Within EAM (force field), orthorhombic AgFeNi<sub>3</sub> (Cmcm, No. 63) is found to have a volume of 13 Å³ per atom.

hexagonal BiTh (P6<sub>3</sub>/mmc, No. 194) was studied in PET-MAD-S 1.6 (machine-learned potential), where its volume equals 35 Å³ per atom.

Within PBEsol, trigonal Au<sub>3</sub>In<sub>2</sub> (P-3m1, No. 164) (+0.8% biaxial strain in the (10-10) plane) is found to have a volume of 21 Å³ per atom.

Within MACE-MPA-0 (machine-learned potential), ScFeC2 (Amm2) is found to have a volume of 11 Å³ per atom.

trigonal Ge<sub>2</sub>SSnTe<sub>2</sub> (P-3m1, No. 164) (at 1 GPa) was studied in r2SCAN, where its volume equals 25 Å³ per atom.

trigonal S<sub>2</sub>Se<sub>5</sub>TeZr<sub>4</sub> (P3m1, No. 156) (-1.5% biaxial strain in the (0001) plane) was studied in rev-vdW-DF2, where its volume equals 24 Å³ per atom.

Within r2SCAN, rhombohedral PbZrO<sub>3</sub> (PZO) (R-3c, No. 167) is found to have a volume of 14 Å³ per atom. As measured, PbZrO3 (Pbam) has a volume of 14.27 Å³/atom (100 K, diffraction).

trigonal HfS<sub>2</sub>SnTe<sub>2</sub> (P-3m1, No. 164) (-1% biaxial strain in the (0001) plane) was studied in r²SCAN+D3(BJ), where its volume equals 26 Å³ per atom.

tetragonal CrO<sub>8</sub>SiY<sub>2</sub> (I-4, No. 82) (at 6 GPa) was studied in PBEsol, where its volume equals 11 Å³ per atom.

C10H10Br2N2 (P-1) (at 1 GPa) was studied in HSE06+D3(BJ), where its volume equals 11 Å³ per atom.

trigonal Br<sub>6</sub>SbSnTl (P312, No. 149) (-1.2% biaxial strain in the (0001) plane) was studied in HSE06, where its volume equals 39 Å³ per atom.

Within vdW-DF, tetragonal AlCuMg<sub>2</sub>Te<sub>4</sub> (I-42m, No. 121) is found to have a volume of 33 Å³ per atom.

Within PET-OMAD-S (machine-learned potential), Ag3CuSe2 (R32) (-0.5% biaxial strain in the (11-20) plane) is found to have a volume of 20 Å³ per atom.

rhombohedral MnNi<sub>2</sub>Zn (R-3m, No. 166) was studied in MACE-MPA-0 (machine-learned potential) (remark: not the ground state), where its volume equals 12 Å³ per atom.

Within MACE-MPA-0 (machine-learned potential), fcc iron (Fm-3m, No. 225) is found to have a volume of 10 Å³ per atom. In experiments on Fe (Fm-3m), the volume is 11.58 Å³/atom (diffraction).

ZrICl (P1) (Cm order) was studied in r²SCAN+D3(BJ), where its volume equals 29 Å³ per atom.